Q: What does r2SCAN+D3(BJ) give for VPtS4 in P2/m (pressure: 0.5 GPa)?
A: The DOS near EF (about ±0.2 eV) is 0.436 states/eV per atom, the spin polarization near the Fermi level is 62.95 % and the largest local spin magnetic moment μ_spin is 1.214 μ_B.

Q: What does PET-OMat-S (machine-learned potential) give for MnCdB4H16 in Cmm2?
A: The lowest zone-centre optic mode frequency (negative when imaginary) is -136.9 1/cm.

Task: estimate the PBE+D3 result for rutile GeO2 in P4_2/mnm.
Answer: volume 9.9 Å³ per atom
In the lab, GeO2 (P42/mnm) shows a volume of 9.22 Å³/atom (diffraction).

Task: estimate the LDA result for SrFeO2 in P4/mmm (spins alternating (001) planes).
Answer: unit-cell parameter a 3.742 angstrom, lattice constant c 3.524 angstrom, density ρ 5.905 g/cm^3 and ⟨dNN⟩ 2.046 angstrom
Experimentally, SrFeO2 (P4/mmm) has a = 3.991, c = 3.475 Å (diffraction).

Task: estimate the GGA-PBEsol result for LaGdRu6Sn4 in P6/mmm.
Answer: DOS near EF (about ±0.4 eV) 1.127 states/eV per atom, spin polarization near the Fermi level 4.60 % and largest local spin magnetic moment μ_spin 6.791 μ_B

Q: What does GGA-PBEsol give for ZrNbSi2 in Pmmm (pressure: 7.5 GPa)?
A: The DOS near EF (about ±0.2 eV) is 0.544 states/eV per atom.

Task: estimate the LDA result for a sheet of GeAs2STe3 (on the lattice of GeSb2STe3) (remark: doubtful).
Answer: work function φ 5.03 eV

Q: What does r²SCAN give for CrSi2 in P6422?
A: The C33 is 457.8 GPa, the C44 is 170.6 GPa, the νH is 0.183, the longitudinal sound speed in the polycrystalline material is 9.387 km/s, the transverse elastic wave velocity in the polycrystal is 5.848 km/s and the Debye temperature ΘD from the average sound velocity is 848.0 K.
Measurements on it find a C33 of 385.2 GPa (single crystal), a C44 of 149.1 GPa (single crystal), a Poisson's ratio of 0.18 and a Debye temperature of 793 K (single crystal, from elastic constants, from the single-crystal elastic constants of Nakamura).

Task: estimate the RPBE result for ordered CdSe0.25Te0.75 in Pmm2.
Answer: calculated minimum direct band gap 0.659 eV

Task: estimate the GGA-PBE result for Zr9Cr4Ni in P6_3/mmc.
Answer: largest local spin magnetic moment μ_spin 0.320 μ_B

Task: estimate the GW (G0W0 from PBE) result for LiH in Fm-3m (under biaxial strain of +1% in the (001) plane).
Answer: calculated minimum direct band gap 4.825 eV

Task: estimate the GGA-PBE result for CaMgAsBr in Pmm2.
Answer: volume 33.5 Å³ per atom

Q: What does revPBE give for Sr2ZrHfO6 in P4/mmm (remark: doubtful)?
A: The hole eff. mass (directional harmonic avg.) is 1.262 m0.

Task: estimate the PET-OMat-S (machine-learned potential) result for cubic double perovskite Sr2NiMoO6 (under biaxial strain of +1% in the (001) plane).
Answer: volume 12.7 Å³ per atom
Experimentally, unstrained Sr2NiMoO6 (I4/m) has a volume of 12.16 Å³/atom (diffraction).

Task: estimate the PET-OMAD-S (machine-learned potential) result for VWSi4 in Cmmm (-1% uniaxial deformation along [100]).
Answer: volume 12.9 Å³ per atom

Task: estimate the HSE result for ordered Sn0.5Si0.5C in P-4m2 (-0.8% uniaxial deformation along [100]).
Answer: calculated minimum direct band gap 2.711 eV

Task: estimate the HSE03 result for a sheet of SnSe (remark: doubtful: the k-points may have missed a band edge, or a crossing of bands).
Answer: EA 3.24 eV

Q: What does GGA-PBEsol give for InTaN2O in C2/m (at 3 GPa) (remark: doubtful)?
A: The electron effective mass m* is 0.37 m0.

Task: estimate the SevenNet-0+D3(BJ) (machine-learned potential) result for theta-Al2O3 in C2/m (under biaxial strain of -1% in the (001) plane).
Answer: elastic strain energy 2.035 meV/atom and mean in-plane normal stress in the tension-positive convention -3.433 GPa

Q: What does PBE+D3(BJ) give for KNa2SbBr6 in P4/m?
A: The hole eff. mass (directional harmonic avg.) is 0.472 m0.

Task: estimate the r²SCAN result for BiRuO3 in R3c (-1.2% uniaxial strain along [0001]).
Answer: DOS near EF (about ±0.2 eV) 0.596 states/eV per atom, elastic strain energy 0.596 meV/atom and uniaxial stress (+ tensile, − compressive) -1.076 GPa

Q: What does mBJ give for LaLuAl2O6 in P-3m1?
A: The calculated minimum direct band gap is 4.781 eV.

Q: What does GGA-PBEsol give for LiZn2Pt in Fm-3m?
A: The volume is 13.6 Å³ per atom.

Task: estimate the rev-vdW-DF2 result for AlBNAs in P3m1.
Answer: lowest zone-centre optic mode frequency (negative when imaginary) -36.25 1/cm